First-principles data

Compound  Symmetry  expt.  Theory  Bulk modulus [GPa]
rhombohedral ZnRh3Sr2  No. 166  -  DFT (r2SCAN)  100
cubic Bi12O20As  No. 197  -  DFT (r2SCAN)  56
orthorhombic CuRuZr  No. 63  -  DFT (r2SCAN)  170
BaZnOTe  R3m  -  DFT (r2SCAN)  48
Ti3C2As  P63/mmc  -  DFT (r2SCAN)  203
monoclinic Cd3Rb2O4  No. 8  -  DFT (r2SCAN)  50
monoclinic ZnCd2Te3  No. 9  -  r2SCAN+rVV10  46
orthorhombic SnHf3O8  No. 71  -  r2SCAN+rVV10  226
tetragonal PbGe2O6  No. 136  -  DFT (r2SCAN)  205
orthorhombic Bi2Se3  Pnma  Bi2Se3 (rhombohedral tetradymite, R-3m): bulk modulus 53 GPa (300 K, high-pressure powder XRD)  r2SCAN+rVV10  31
orthorhombic Ga5MnV  No. 65  -  DFT (r2SCAN)  108
TmAgTe2  P-421m  -  DFT (r2SCAN)  48